At the r2SCAN+D3(BJ) level, W2Mo2S5Se3 (P3m1) (+1.2% biaxial strain in the (0001) plane) shows a strain along the (0001) plane normal of -0.459 %.
As measured, SiC (F-43m) at ambient pressure has a volume of 10.35 Å³/atom (diffraction). At the GGA-PBE level, 3C-silicon carbide (at a pressure of 2 GPa) shows a volume of 10 Å3/atom.
At the AM05 level, rhombohedral Ru4Ge3Pb (R3) shows a calculated VBM–CBM gap of 0.0 eV.
At the GGA-PBEsol level, rhombohedral Ti4C3N (R-3m) (ε_biax = +1.5% in the (0001) plane) shows a DOS within ~0.2 eV of EF of 0.197 states/eV per atom, a strain energy Es of 8.282 meV atom⁻¹ and an average in-plane stress (tensile positive) of 8.818 GPa.
According to GGA-PBEsol, trigonal Cr3RuCN3 (P3m1) has a DOS within ~0.2 eV of EF of 0.687 states/eV per atom.
At the GGA-PBEsol level, monoclinic Pt4S3Se3Te2 (Pm) (+1.6% [010] uniaxial strain) shows a DOS within ~0.4 eV of EF of 0.244 states/eV per atom, a strain energy Es of 2.084 meV atom⁻¹ and a σ_uniaxial (tensile > 0) of 2.080 GPa.
In experiments on unstrained BN (wurtzite, P63mc), a = 2.553, c = 4.228 Å (XRD) and the density is 3.48 g/cm³ (300 K). According to GGA-PBE, w-BN (P63mc) (-1.2% biaxial strain in the (0001) plane) has a lattice parameter along the a axis of 2.523 angstrom, a unit cell dimension c of 4.228 angstrom, a volumetric mass density of 3.537 g/cm^3, a ⟨dNN⟩ of 1.550 angstrom, a shortest N–neighbor distance in the first coordination shell of 1.550 angstrom and a maximum first-shell bond length around nitrogen of 1.582 angstrom.
According to DFT-LDA, rock-salt SnP (Fm-3m) has a DOS within ~0.2 eV of EF of 0.313 states/eV per atom.
According to DFT-LDA, a free-standing 2D crystal of PtAsF (remark: without LO-TO splitting) has a highest phonon wavenumber at q = 0 (without LO–TO splitting) of 349 1/cm.
When K2SnO3 (Pnma) is measured, a = 5.74, b = 10.34, c = 7.14 Å (diffraction, on the paper's own axes). When unstrained K2SnO3 (Pnma) is measured, the density is 3.83 g/cm³ (X-ray density, X-ray diffraction). According to GGA-PBEsol, orthorhombic potassium stannate (Pnma) (ε_biax = +1.5% in the (100) plane) has a lattice parameter along the a axis of 5.732 angstrom, a b lattice parameter of 10.49 angstrom, a unit cell dimension c of 7.079 angstrom, a volumetric mass density of 3.821 g/cm^3, a ⟨dNN⟩ of 2.230 angstrom and a shortest K–neighbor distance in the first coordination shell of 2.672 angstrom.
At the PBE+D3(BJ) level, hexagonal AlBNP (P-6m2) (ε_biax = -2.4% in the (0001) plane) shows a lowest ω_opt(Γ) (< 0 if imaginary) of 51.12 1/cm.
According to MACE-MPA-0 (machine-learned potential), NbSnS4 (Cmmm) (remark: without LO-TO splitting) has a highest phonon wavenumber at q = 0 (without LO–TO splitting) of 338 1/cm.
Experiment gives Mo3InSe3 (P63/m) a band gap of 0 eV (a metal, no gap). At the HSE03 level, hexagonal Mo3InSe3 (P63/m) shows a calculated VBM–CBM gap of 0.0 eV.
At the PET-OMat-S (machine-learned potential) level, rhombohedral TaNb3Co8 (R3m) (ε_biax = -2% in the (0001) plane) shows a volume of 12 Å3/atom.
At the CHGNet 0.3.0 (machine-learned potential) level, LaCrGe3 (P63/mmc) (-3% biaxial strain in the (0001) plane) shows a strain energy Es of 11.64 meV atom⁻¹ and an average in-plane stress (tensile positive) of -3.673 GPa.
According to GGA-PBE, trigonal In2Al5BN8 (P3m1) has a calculated VBM–CBM gap of 0.9 eV.